At the PET-OMat-S (machine-learned potential) level, MnNiZn2Te4 (Pmm2) (-2% biaxial strain in the (001) plane) shows an energy relative to the unstrained cell of 2.561 meV/atom and a mean in-plane stress, positive in tension of -0.744 GPa.

According to PBE+D3(BJ), WMoS2Se2 (Pm) has a lattice constant a of 5.561 Å, a lattice constant b of 3.214 Å, a lattice constant c of 12.46 Å, a density of 7.482 g/cm³, a mean distance to the nearest neighbour of 2.443 Å and a β of the conventional cell of 90.45 °.

At the PET-OMat-S (machine-learned potential) level, B4Co3Ni5 (Amm2, No. 38) (remark: without LO-TO splitting) shows a highest zone-center phonon frequency of 540 cm⁻¹.

At the DFT-PBEsol level, TaVN2 (P-6) shows a density of 10.59 g/cm³, a mean distance to the nearest neighbour of 1.999 Å, a lattice constant a of 5.029 Å, a lattice constant c of 5.580 Å and a mean distance from the V site to its first shell of neighbours of 2.032 Å.

According to MACE-MPA-0 (machine-learned potential), Mg2O4Si (P-3m1, No. 164) has a formation energy of -2.9 eV per atom. As measured, Mg2O4Si (Pnma) has a formation enthalpy of -2174 kJ/mol, or -3.2189 eV/atom (298 K).

According to DFT-PBEsol, SrPbTi2O6 (Pmm2) (-0.75% biaxial strain in the (010) plane) (remark: doubtful) has a mean electron effective mass of 0.65 electron masses.

According to DFT-PBEsol, cuprite (Cu2O) (+3% uniaxial strain along [110]) has a volume of 13 Å³ per atom. Experimentally, unstrained Cu2O (Pn-3m) has a volume of 12.96 Å³/atom (diffraction).

According to DFT-PBE, CsCl-type RuSc (+2% biaxial strain in the (111) plane) has a volume of 17 Å³ per atom. Experimentally, unstrained RuSc (Pm-3m) has a volume of 16.43 Å³/atom (diffraction).

At the DFT-PBEsol level, Ca3SiS (Imma) shows a shear modulus (Hill average) of 17.30 GPa, a Young's modulus (Hill average) of 45.59 GPa, a Poisson's ratio (Hill average) of 0.317, a longitudinal speed of sound in a polycrystal of 5.441 km/s and a transverse speed of sound in a polycrystal of 2.814 km/s.

According to DFT-PBEsol, a sheet of HfO2 has a calculated band gap of 4.9 eV.

At the PBE+D3(BJ) level, ordered WSe1.5Te0.5 (Imm2, No. 44) (-1% biaxial strain in the (010) plane) shows a hole mass (harmonic mean over directions) of 0.576 m_e, an energy relative to the unstrained cell of 2.867 meV/atom and a mean in-plane stress, positive in tension of -2.160 GPa.

According to PET-OMat-S (machine-learned potential), 2H delafossite CuInO2 has a volume of 14 Å³ per atom. When CuInO2 (R-3m) is measured, the volume is 13.60 Å³/atom (diffraction).